We ran PET-OMAD-S+D3(BJ) (machine-learned potential) on Mg2Cd3Hg3S8 [P222] and found that its Voigt–Reuss–Hill shear modulus is 15.49 GPa, its modulus of elasticity (Hill average) is 42.97 GPa, its Poisson's ratio (Voigt–Reuss–Hill average) is 0.387, its polycrystalline longitudinal sound velocity is 3.916 km s⁻¹, its polycrystalline transverse sound velocity is 1.684 km s⁻¹ and its θD^el is 197.4 K.

We ran r²SCAN on scandium barium tantalum oxide (ScBa2TaO6) [#123] (P4/mmm-type order, 67% pairs of dissimilar atoms) and found that its energy difference ΔE with respect to the Pmm2 ordered configuration is -37.69 meV per atom.

When Cd2AsI [#166] (-2% equibiaxial strain in (10-10)) is calculated with PET-OMat-S (machine-learned potential), the volume is 27.5 Å3/atom.

When Pt2Ni2GeSi3 [#6] (+0.5% axial strain in the [010] direction) is calculated with GGA-PBEsol, the longest Ge bond length in the first coordination shell is 2.822 angstrom and the mean transverse strain ε_trans is -0.190 %.

We ran GGA-PBE on Zr2O3Se [#25] and found that its calculated lowest direct bandgap is 1.579 eV.

When Al6PAs3Sb2 [#25] (uniaxially strained by +2.4% along [010], zero transverse strain) is calculated with MACE-MPA-0+D3(BJ) (machine-learned potential), the strain-induced change in total energy is 5.327 meV per atom and the axial stress under uniaxial loading (tensile positive) is 2.886 GPa.

We ran PET-MAD-S 1.6 (machine-learned potential) on Al4C2Si [R3m] and found that its Voigt–Reuss–Hill shear modulus is 34.24 GPa, its modulus of elasticity (Hill average) is 92.46 GPa, its C11 is 166.2 GPa, its C12 is 57.21 GPa, its C13 is 71.21 GPa and its C33 is 199.8 GPa.

We ran rev-vdW-DF2 on tin zirconium tungsten selenide (SnZrWSe6) [#156] (at p = 4 GPa) and found that its electronic DOS in a window of about ±0.2 eV centered on the Fermi energy is 0.244 states/eV per atom.

When wolframite-type ScTaO4 [#13] is calculated with SevenNet-l3i5 (machine-learned potential), the volume is 12.0 Å3/atom.

We ran DFT-LDA on Ti2O3 [R-3c] and found that its volume is 9.9 Å3/atom. In the lab, it shows a volume of 10.44 Å³/atom (diffraction).

When ZrSiO4 [#186] (+3% equibiaxial strain in (0001)) is calculated with GGA-PBEsol, the volume is 23.8 Å3/atom. Experimentally, unstrained ZrSiO4 (I41/amd) has a volume of 10.90 Å³/atom (diffraction).

When CaCN2 [R-3m] (+3% shear strain between [0001] and [1-100]) is calculated with GGA-PBE, the average nearest-neighbour interatomic distance is 1.548 angstrom, the distance from calcium to the closest atom in its first coordination shell is 2.482 angstrom and the longest Ca bond length in the first coordination shell is 2.483 angstrom.